Simulation summary

Task: estimate the r²SCAN result for In-site Ge (5-fold site) in indium oxide (In₂O₃) (R3m) (1 in 14) (remark: doubtful).
Answer: substitution energy E_sub -0.3 eV

Q: What does PBEsol give for a (001) slab of titanium niobium nitride (TiNbN₂) (I4₁/amd) (8.6 Å film)?
A: The work function Φ is 2.9 eV.

Q: What does r²SCAN give for Co on a lattice site in Mn (Fm3̄m) (1 in 27) (remark: doubtful)?
A: The substitution energy E_sub is 0.3 eV.

Q: What does PBE give for a (001) slab of Li-Mg compound Li₃Mg₂ (C2/m) (8.9 Å film)?
A: The density of electronic states g(E) within roughly 0.2 eV on either side of the Fermi level is 0.527 states/eV per atom.

Task: estimate the MS2 result for a sheet of InTe.
Answer: CBM depth below vacuum 3.8 eV

Task: estimate the PBE result for a neutral B vacancy (site 2 of 2) in B₄AlSb₅ (Cm) (30-atom cell).
Answer: average outward relaxation of the first-neighbor shell around the defect -0.099 angstrom and maximum change in position of a host atom 0.236 angstrom

Task: estimate the r²SCAN result for ilmenite CdTiO₃(101̄1) surface (R3̄) (17.4 Å film).
Answer: specific surface energy 1.2 J/m²

Q: What does LDA give for the (0001) surface of corundum V2O3 (R-3c) (7.1 Å film)?
A: The net spin moment is 0.0 μB per atom.

Task: estimate the LDA result for a 2D sheet of BN (P6̄m2) (2 layers).
Answer: theoretical lowest direct band-gap energy E_dir 4.367 eV
In the lab, BN (hexagonal layered, P63/mmc) shows a smallest direct gap of 6.36 eV (film, 300 K, photocurrent excitation spectroscopy).

Task: estimate the PBEsol result for a 2D sheet of ordered Zr₀.₂₅Ti₀.₇₅Se₂.
Answer: work function Φ 5.3 eV

Q: What does PBEsol give for Y substituting for Ba in cubic BaCl2 (Fm-3m) (1 in 8)?
A: The theoretical maximum gap around the Fermi energy is 4.858 eV and the theoretical energy of the lowest unoccupied state relative to the highest occupied state is 0.000 eV.

Q: What does LDA give for NaCl-type InSe?
A: The volume per atom is 24 Å3/atom.

Q: What does PBE give for a (110) slab of hafnium tantalum molybdenum carbide (HfTa₂Mo₂C₅) (C2/m) (8.9 Å film)?
A: The specific surface energy is 2.9 J/m².

Q: What does SevenNet-0 (machine-learned potential) give for lithium copper gold oxide (Li₂CuAuO₂) (Fmmm)?
A: The Voigt–Reuss–Hill shear modulus is 27.55 GPa, the Hill Young's modulus EH is 72.71 GPa, the largest normal-mode wavenumber at the simulation cell's Brillouin-zone center is 596.6 cm^-1, the Poisson's ratio (Hill) is 0.320, the polycrystalline longitudinal sound velocity is 3.920 km/s and the polycrystalline shear wave velocity is 2.018 km/s.

Q: What does PET-OMAD-S (machine-learned potential) give for InGaSSe (P3̄m1) (remark: doubtful: it includes the strain energy of another functional's geometry)?
A: The ΔEf is -0.5 eV/atom.

Task: estimate the PBE result for Mg-site Bi in cubic perovskite KMgF₃ (Pm3̄m) (1 in 7).
Answer: substitution energy E_sub 7.4 eV

Task: estimate the PBEsol result for the Ag-Cu-Al compound AgCuAl (Imm2).
Answer: cell length a 3.022 angstrom, lattice parameter b 3.236 angstrom and unit-cell edge length c 8.663 angstrom

Q: What does WC give for a (112̄0) slab of Ba-Na compound BaNa₉ (P6̄m2) (7.8 Å film) (remark: doubtful: it includes the strain energy of another functional's geometry)?
A: The specific surface energy is 0.3 J/m².

Q: What does PBEsol give for a (110) slab of copper thallium selenide (CuTlSe₂) (I4̄2d) (6.2 Å film)?
A: The average nearest-neighbor distance is 2.403 angstrom, the slab thickness between the outermost nuclei is 4.482 angstrom and the shortest nearest-neighbor distance is 2.306 angstrom.

Q: What does PBEsol give for the Ni-Cu compound NiCu (C2/m)?
A: The density of electronic states g(E) within roughly 0.2 eV on either side of the Fermi level is 1.050 states/eV per atom, the average Fermi velocity is 2.426 10⁵ m/s and the largest local spin magnetic moment μ_spin is 0.207 Bohr magnetons.

Task: estimate the r2SCAN+D3(BJ) result for a neutral B-on-As antisite (site 3 of 4) in GaB5As6 (Pmm2) (24-atom cell, from the pure elements) (remark: doubtful: it includes the strain energy of another functional's geometry).
Answer: E_f 2.9 eV

Q: What does PBEsol give for Sc substituting for Zr (next to 6 N) in Zr3CN2 (P-3m1) (1 in 12)?
A: The cell length a is 3.250 angstrom, the unit-cell edge length c is 7.933 angstrom, the average distance from the impurity site to the 6 nearest atoms is 2.266 angstrom and the lattice volume change on a per-atom basis is -0.409 %.

Q: What does PET-OMAD-S (machine-learned potential) give for Ga-site Zn in In₂GaAs₂Sb (P3m1) (1 in 4)?
A: The substitution energy E_sub is 0.3 eV.

Task: estimate the LDA result for O-site P (2-fold site) in BaSr₂MgGe₂O₈ (P3̄m1) (1 in 16).
Answer: total spin magnetic moment of the cell 1 Bohr magnetons and largest local spin magnetic moment μ_spin 0.602 Bohr magnetons